Simulation summary

At the GGA-PBEsol level, Cd3ZnS4 (P-43m) shows a lowest optical phonon frequency at Γ (imaginary shown as negative) of 53.31 1/cm.

At the GGA-PBEsol level, a sheet of Sc2Sb2S3Te3 shows an ionization energy of 5.09 eV.

At the optB86b-vdW level, ZrHfN₂ (P6̄m2, hexagonal) (uniaxial ε_[11̄00] = +1%, ε⊥ = 0) shows a near-Fermi-level density of states (DOS, window half-width ≈ 0.2 eV) of 0.266 states/eV per atom, an elastic strain energy of 1.729 meV/atom and an applied uniaxial stress (σ > 0 for tension) of 4.956 GPa.

At the PET-OMat-S (machine-learned potential) level, Cd₄YPO₄ (P4/mmm, tetragonal) shows a stiffness matrix element C44 of 24.70 GPa.

At the GGA-PBEsol level, BaNbO3 (P63/mmc) shows a near-Fermi-level density of states (DOS, window half-width ≈ 0.4 eV) of 0.221 states/eV per atom.

At the GGA-PBEsol level, Ti₂SrBaO₆ (P4/mmm, tetragonal) shows an average volume per atom of 12.1 Å³ per atom.

At the HSE06 level, HgSO₄ (F4̄3m, cubic) shows a theoretical minimum direct band gap of 3.576 eV.

At the LDA level, CuAu-ordered AlGaN₂ shows an energy per atom referenced to the Pmn21 structure of 6.98 meV/atom.

At the LDA level, wurtzite GaN (P63mc) (+2% uniaxial strain along [1-100]) shows a theoretical minimum direct band gap of 1.893 eV. In the lab, unstrained GaN (wurtzite, P63mc) shows a band gap of 3.5 eV.

At the GGA-PBE level, SnGeSi₆ (P3m1, trigonal) shows a heat of formation of 0.10 eV atom⁻¹.

At the LDA (VWN) level, Co₂EuSi₂ (I4/mmm, tetragonal) (-2% (001) biaxial strain) shows a net magnetic moment μ of 1.36 μB/atom.

According to GGA-PBE, Sn₃Si (P3m1, trigonal) (-3% (0001) biaxial strain) has an a-axis length of 4.341 Å, a unit-cell edge length c of 22.63 Å, a volumetric mass density of 5.183 g/cm3, a nearest-neighbor distance averaged over all atoms of 2.680 Å, a shortest center-to-vertex distance in the Si coordination polyhedron of 2.614 Å and a longest Si bond length in the first coordination shell of 2.647 Å.

According to GGA-PBE, a sheet of Sn2CrWTe6 has a work function of 4.49 eV.

According to PET-MAD-S 1.6 (machine-learned potential), Bi (Pmma) (started as P2/m) (remark: doubtful) has an average volume per atom of 34.5 Å³ per atom. When Bi (R-3m) is measured, the volume is 35.38 Å³/atom (diffraction).

At the PBE+D3(BJ) level, BiIn2GaSe6 (R3) (+5.4% shear strain between [11-20] and [0001]) (remark: doubtful) shows a direction-averaged hole mass mh (harmonic mean) of 0.579 m_e.

According to LDA, ZnS (P6₂22, hexagonal) has a Hill shear modulus of 45.98 GPa, a Hill Young's modulus EH of 119.1 GPa, an isotropic Poisson ratio (VRH) of 0.295, a longitudinal acoustic velocity (polycrystalline average) of 5.749 km/s, a polycrystalline transverse sound velocity of 3.101 km/s and a Debye temperature from elastic constants of 401.4 K. As measured, ZnS (F-43m) has a Young's modulus of 74 GPa (polycrystal, standard CVD) and a transverse speed of sound of 2.78 km/s (from the shear modulus and density). As measured, ZnS (phase not stated) has a shear modulus of 33 GPa (ceramic, 293 K, polycrystal average computed from measured single-crystal data) and a Debye temperature of 336 K (from elastic constants extrapolated to 0 K). As measured, ZnS (sphalerite, F-43m) has a Poisson's ratio of 0.29 (CVD material) and a longitudinal speed of sound of 5.36 km/s.

At the BLYP level, AlTa3 (R-3m) shows a near-Fermi-level density of states (DOS, window half-width ≈ 0.2 eV) of 0.827 states/eV per atom and an average Fermi velocity of 4.496 10⁵ m/s.

At the PET-MAD-S 1.6 (machine-learned potential) level, In₃Ag₃Al₂ (P6̄m2, hexagonal) shows a heat of formation of 0.10 eV atom⁻¹.

According to GGA-PBE, L12 FeNi₃ (Pm3̄m, cubic) (fixed Ni₃Al cell) has a near-Fermi-level density of states (DOS, window half-width ≈ 0.2 eV) of 0.740 states/eV per atom, a spin polarization around the Fermi energy of -58.02 % and a largest on-site spin moment of 2.858 μ_B. Experimentally, unstrained FeNi3 (Cu3Au type, Pm-3m) has an ordered moment of 2.99 μB (for Fe, ordered state).

According to PBEsol+D3, AlCl₃ (C2/m, monoclinic) (+1% uniaxial deformation along [010]) has an elastic strain energy of 0.474 meV/atom and an applied uniaxial stress (σ > 0 for tension) of 0.719 GPa.

According to GGA-PBEsol, CuAl (R3̄m, rhombohedral) (-1% (0001) biaxial strain) has an average volume per atom of 13.1 Å³ per atom. Experiment gives unstrained CuAl (C2/m) a volume of 14.03 Å³/atom (diffraction).

According to MACE-MPA-0 (machine-learned potential), HfGeO4 (P-4m2) has a lowest optical phonon frequency at Γ (imaginary shown as negative) of 37.36 1/cm.

At the GGA-PBE level, ilmenite-type SnMgO₃ (R3̄, rhombohedral) shows a heat of formation of -2.06 eV atom⁻¹.

At the LDA level, Sn₃Pb₄Se₇ (R3̄m, rhombohedral) (-1% (0001) biaxial strain) shows an average volume per atom of 26.5 Å³ per atom.